InAl5N3As3 (P3m1), at 8 GPa
functional: PBE+D3(BJ)
volume: 14.8 Å³/atom

orthorhombic PdPt2 (Immm)
functional: DFT (PBEsol)
theoretical band gap: 0.00 eV

α-silicon nitride (P31c)
functional: PBE0@PBE
theoretical smallest direct gap: 6.901 eV
measured: optical gap = 5.6 eV (powder, diffuse reflectance edge)

In3GaN4 (P3m1), +1.6% uniaxial strain along [0001], other dimensions held
functional: DFT (PBE)
energy relative to the unstrained cell: 2.741 meV/atom
uniaxial stress, positive in tension: 3.833 GPa

trigonal Hf3Ta2Se8Te2 (P3m1), at 1 GPa
functional: r2SCAN+D3(BJ)
density of states within about 0.4 eV of the Fermi level: 0.343 states/eV per atom

monoclinic PtAs2 (platinum diarsenide) (C2/c)
functional: DFT-LDA
lowest optical phonon at the zone centre (negative if imaginary): 61.58 cm⁻¹

tetragonal Ba2S3 (I4_1md), uniaxial strain ∥ [001]: +1.5%
functional: SevenNet-0+D3(BJ) (machine-learned potential)
energy relative to the unstrained cell: 1.009 meV/atom
uniaxial stress, positive in tension: 0.741 GPa

triclinic ordered Sb2Se0.5Te2.5 (P1), +0.5% isotropic strain within the (010) plane
functional: r2SCAN meta-GGA
theoretical smallest direct gap: 0.282 eV

tetragonal Sr2TiSnO6 (P4/mmm)
functional: r2SCAN+rVV10
remark: doubtful: it includes the strain energy of another functional's geometry
formation energy: -3.06 eV/atom

rhombohedral Sr3Nb2O8 (R-3m)
functional: r2SCAN meta-GGA
lowest optical phonon at the zone centre (negative if imaginary): -104.1 cm⁻¹

hexagonal ZnS (zinc sulfide) (P6_3mc), pressure 12 GPa, wurtzite (B4) input structure
functional: DFT (PBEsol)
volume: 17.1 Å³/atom
measured: ZnS (P63mc) at ambient pressure: volume = 19.81 Å³/atom (diffraction)

rhombohedral Ag2CrMn3O8 (R-3m)
functional: PBE+U
volume: 12.0 Å³/atom